Simulation summary

According to GFN1-xTB (tight binding), PbC₁₁ [P6̄m2, hexagonal] has a volume of 12.1 Å³/atom.
At the GGA-PBE level, TaSi₇C₈ [R3m, rhombohedral] shows a volume of 11.0 Å³/atom.
According to GGA-PBEsol, InSe [P63/mmc] has a volume of 24.5 Å³/atom.
When Sm2Co7B3 (P6/mmm) is measured, the volume is 12.03 Å³/atom (diffraction). According to GGA-PBE, Sm₂Co₇B₃ [P6/mmm, hexagonal] has a volume of 11.9 Å³/atom.
According to GFN1-xTB (tight binding), AuCu₆ [R3̄m, rhombohedral] has a volume of 14.9 Å³/atom.
At the r²SCAN level, ordered GaAs₀.₂₅Sb₀.₇₅ [Fmm2, orthorhombic] shows a volume of 27.2 Å³/atom.
At the GGA-PBE level, YNi₁₂B₆ [R3̄m, rhombohedral] shows a volume of 10.0 Å³/atom.
In the lab, CaCd2P2 (P-3m1) shows a volume of 22.28 Å³/atom (diffraction). At the PET-MAD-S 1.6 (machine-learned potential) level, CaCd2P2 [P-3m1] shows a volume of 22.4 Å³/atom.
At the LDA level, ZnTiWO₆ [Cm, monoclinic] shows a volume of 11.3 Å³/atom.
At the r²SCAN level, Sn3HfO8 [Cmmm] shows a volume of 12.2 Å³/atom.
At the GGA-PBEsol level, μ-Nb6Co7 [R-3m] shows a volume of 13.2 Å³/atom.
According to PBE+U, Pb₃Fe₂Si₄O₁₄ [P321, trigonal] has a volume of 12.9 Å³/atom.
According to LDA, Pb₂ZnN₂ [I4/mmm, tetragonal] (at 10 GPa) has a volume of 15.5 Å³/atom.
According to GGA-PBE, Cd3HgTe4 [Pm] (+1.5% uniaxial strain along [010]) has a volume of 36.3 Å³/atom.
According to GGA-PBEsol, Nb₂S₅ [I4/mmm, tetragonal] (at 2 GPa) has a volume of 32.4 Å³/atom.
According to GGA-PBE, In₂NiSn [P3m1, trigonal] (at 2 GPa) has a volume of 22.0 Å³/atom.
According to rigid-ion Morse (force field), GeSi3O8 [C2/m] (+1.5% biaxial strain in the (010) plane) has a volume of 8.8 Å³/atom.
According to PET-OMAD-S (machine-learned potential), In2GaP2As [P3m1] (+3% biaxial strain in the (10-10) plane) has a volume of 25.5 Å³/atom.
At the LDA level, ordered Sc₀.₅In₀.₅N [C2/m, monoclinic] shows a volume of 11.7 Å³/atom.
According to PBE+D3(BJ), InVSe₄ [Pmn2₁, orthorhombic] (-0.8% biaxial strain in the (001) plane) has a volume of 21.8 Å³/atom.
When MgO (Fm-3m) at ambient pressure is measured, the volume is 9.28 Å³/atom (77 K, diffraction). According to PET-OMAD-S (machine-learned potential), wurtzite MgO [P63mc] (at 3 GPa) has a volume of 10.9 Å³/atom.
According to PET-MAD-S 1.6 (machine-learned potential), ordered Sn₀.₅Ge₀.₅ [P6₃mc, hexagonal] has a volume of 29.1 Å³/atom.
At the rev-vdW-DF2 level, Sn₂W₂Se₅Te₃ [P3m1, trigonal] shows a volume of 25.0 Å³/atom.
When unstrained NiS (R3m) is measured, the volume is 13.96 Å³/atom (diffraction). At the revPBE level, NiS [Fm3̄m, cubic] (+0.5% biaxial strain in the (001) plane) shows a volume of 13.5 Å³/atom.
According to MACE-MPA-0 (machine-learned potential), Tl₂CdSe₂O₆ [R3̄m, rhombohedral] has a volume of 17.9 Å³/atom.
When MoIr (Pmma) is measured, the volume is 14.64 Å³/atom (diffraction). At the r²SCAN level, MoIr [Pm3̄m, cubic] shows a volume of 15.3 Å³/atom.
Measurements on VNi2 (Immm) at ambient pressure find a volume of 11.57 Å³/atom (diffraction). At the MEAM (force field) level, MoPt2-type VNi₂ (at 4.5 GPa) (remark: doubtful: it relaxed to a cell whose proportions differ from the given one's by over 8%) shows a volume of 11.9 Å³/atom.
According to GGA-PBEsol, Au₅Ag₃Sn₈ [P3̄m1, trigonal] has a volume of 22.4 Å³/atom.
At the GGA-PBE level, ZrGeSi₄N₈ [Pm, monoclinic] (-3.6% biaxial strain in the (001) plane) shows a volume of 11.5 Å³/atom.
According to MACE-MPA-0 (machine-learned potential), KIn2CSb [P4mm] (-1.5% biaxial strain in the (001) plane) has a volume of 29.0 Å³/atom.
At the GGA-PBE level, IrMoO5 [Amm2] (-0.8% biaxial strain in the (001) plane) shows a volume of 13.1 Å³/atom.
According to MACE-MPA-0 (machine-learned potential), In3Cu5O4 [Pm] (at 3 GPa) has a volume of 15.1 Å³/atom.